Computed values

r2SCAN gives cubic Bi<sub>4</sub>Co<sub>3</sub>NiZr<sub>4</sub> in P-43m, no. 215 a bulk modulus of 127 GPa.
HSE06 predicts that a vanadium dopant on a Si site in monoclinic Cu<sub>2</sub>S<sub>3</sub>Si (12.5% V) has a calculated widest gap near the Fermi level of 0.942 eV, a calculated gap between filled and empty levels of 0.942 eV, a net spin moment of the cell of 1 μB and a largest spin moment on one atom of 1.216 μB. In experiments on undoped Cu2S3Si (Cc), the band gap is 2.56 eV (powder).
r2SCAN+D3(BJ) predicts that a neutral Ag-on-Pd antisite (12-fold site) in Pd5Ag2Te in I4mm (32-atom cell, from the pure elements) has a defect formation energy of 0.36 eV.
HSE03 gives a Sn dopant on a Ga site (site 2 of 2) in tetragonal Ga<sub>2</sub>Ir<sub>4</sub>MgSc in P4/mmm, no. 123 (25% Sn) a density of states within about 0.4 eV of the Fermi level of 0.116 states/eV per atom.
HISS gives the (11-20) trigonal HfMoN<sub>4</sub>Ti<sub>2</sub> surface in P-3m1, no. 164 (4.4 Å film) a calculated band gap of 0.00 eV.
r2SCAN+D3(BJ) predicts that a Ge dopant on a Bi site in orthorhombic BiMg<sub>2</sub>O<sub>6</sub>P in Cmcm, no. 63 (1 in 4) has a net spin moment of the cell of 1 μB and a largest spin moment on one atom of 0.196 μB.
PBEsol gives Ga substituting for Be in SrBeF4 in P21/c (1 in 8) a calculated widest gap near the Fermi level of 4.257 eV and a calculated gap between filled and empty levels of 0.904 eV.
SevenNet-l3i5 (machine-learned potential) gives a Ga dopant on an Au site in tetragonal AuCoNSr<sub>2</sub> in P4/mmm, no. 123 (1 in 6) a substitution energy of 0.65 eV.
HSE06 gives the (110) surface of MgCo3Al2 in P4/mmm (4.0 Å film) (remark: doubtful) a work function of 3.89 eV.
r2SCAN gives As substituting for N (next to 1 Hf, 4 Nb and 1 Ti) in HfTi2NbN4 in P4mm (1 in 16) a lattice constant a of 3.087 Å, a lattice constant c of 9.398 Å, a mean distance from the doped site to its 6 nearest neighbours of 2.557 Å and a change in volume per atom of 7.334 %.
SevenNet-l3i5 (machine-learned potential) predicts that the (101) surface of Zr2BiO2 in I4/mmm (7.1 Å film) has a surface energy of 0.84 J/m².
PBEsol predicts that a Ga dopant on a Co site in monoclinic cobalt metaborate (CoB<sub>2</sub>O<sub>4</sub>) in C2/c, no. 15 (25% Ga) (remark: not the ground state) has a net spin moment of the cell of 8 μB and a largest spin moment on one atom of 2.416 μB.
HSE06 predicts that a neutral missing In atom (site 2 of 2) in tetragonal In<sub>3</sub>MoPt<sub>12</sub> in P4/mmm, no. 123 (32-atom cell) has a density of states within about 0.4 eV of the Fermi level of 0.553 states/eV per atom.
rVV10 gives monoclinic Hf<sub>2</sub>Se<sub>4</sub>TaTe<sub>2</sub> in C2/m, no. 12 an energy of formation of -0.88 eV per atom.
DSH predicts that a K dopant on a Cs site in tetragonal CsF<sub>2</sub> in I4/mmm, no. 139 (1 in 18) has a calculated widest gap near the Fermi level of 7.553 eV and a calculated gap between filled and empty levels of 7.553 eV.
HSE06 gives the (110) surface of K3Sb2 in C2/c (19.3 Å film) a calculated band gap of 0.00 eV.
PBEsol gives the (010) monoclinic O<sub>6</sub>SrW<sub>2</sub> surface in C2/m, no. 12 (17.6 Å film) an ionization potential of 5.97 eV.
r2SCAN gives F substituting for O (next to 3 Mg and 3 Zn) in MgZn3O4 in P21/m (1 in 16) a lattice constant a of 5.256 Å, a lattice constant b of 3.034 Å, a lattice constant c of 10.05 Å, a mean distance from the doped site to its 6 nearest neighbours of 2.250 Å and a change in volume per atom of 2.601 %.
PBEsol+DMFT predicts that Fe substituting for Sn in Mn2CoSn in F-43m (25% Fe) has a largest lasting moment of a d shell in the paramagnet of 3.475 μB and a largest instantaneous moment of a d shell of 3.631 μB.
PBEsol+DMFT predicts that orthorhombic Mo<sub>3</sub>Te<sub>8</sub>V in Pmm2, no. 25 has a largest lasting moment of a d shell in the paramagnet of 0.645 μB and a largest instantaneous moment of a d shell of 2.003 μB.
PET-OMAD-S (machine-learned potential) gives CsPbI2Br in Cmc21 a shear modulus (Hill average) of 6.44 GPa, a Young's modulus (Hill average) of 16.83 GPa, an energy of mixing from CsPbI3 and CsPbBr3 in the Cmcm structure of 6.703 meV/atom, a Poisson's ratio (Hill average) of 0.307, a longitudinal speed of sound in a polycrystal of 2.067 km/s and a transverse speed of sound in a polycrystal of 1.092 km/s.
rVV10 predicts that a N dopant on an O site (next to 1 Se and 2 V) in triclinic H<sub>2</sub>O<sub>5</sub>SeV in P-1, no. 2 (1 in 20) has a net spin moment of the cell of 3 μB and a largest spin moment on one atom of 0.713 μB.
TM gives monoclinic O<sub>6</sub>Ta<sub>2</sub>V in C2/m, no. 12 (remark: doubtful: it includes the strain energy of another functional's geometry) an energy of formation of -2.59 eV per atom.
HSE06 predicts that triclinic Au<sub>3</sub>Cu<sub>7</sub> in P-1, no. 2 has a density of states within about 0.4 eV of the Fermi level of 0.222 states/eV per atom.
HSE06 predicts that the (010) monoclinic CdMgSSe surface in Cm, no. 8 (4.2 Å film) has a surface energy of 0.35 J/m².
HSE06+D3 gives a two-dimensional crystal of hexagonal ClSbSe in P6<sub>3</sub>mc, no. 186 (1 layer) a calculated smallest direct gap of 2.330 eV.
DD-RSH-CAM gives tetragonal Al<sub>4</sub>InP<sub>5</sub> in I-4m2, no. 119 a calculated widest gap near the Fermi level of 2.330 eV and a calculated gap between filled and empty levels of 2.330 eV.
HSE06 gives the (110) monoclinic Ag<sub>2</sub>Pd<sub>5</sub> surface in C2/c, no. 15 (9.0 Å film) a density of states within about 0.2 eV of the Fermi level of 0.584 states/eV per atom.
r2SCAN gives TiP4 in Cmmm an energy of formation of -0.37 eV per atom.
PBEsol predicts that a neutral Sn-on-Cd antisite in monoclinic Ag<sub>2</sub>CdSe<sub>4</sub>Sn in Pm, no. 6 (32-atom cell, from the pure elements) has a defect formation energy of 0.05 eV.
r2SCAN+SOC predicts that orthorhombic Mo<sub>2</sub>Nb<sub>3</sub>W in Imma, no. 74 has a density of states within about 0.4 eV of the Fermi level of 0.671 states/eV per atom.
HSE06 predicts that the (100) surface of In3Ga2PSb4 in Imm2 (8.8 Å film) has an electron affinity of 3.81 eV.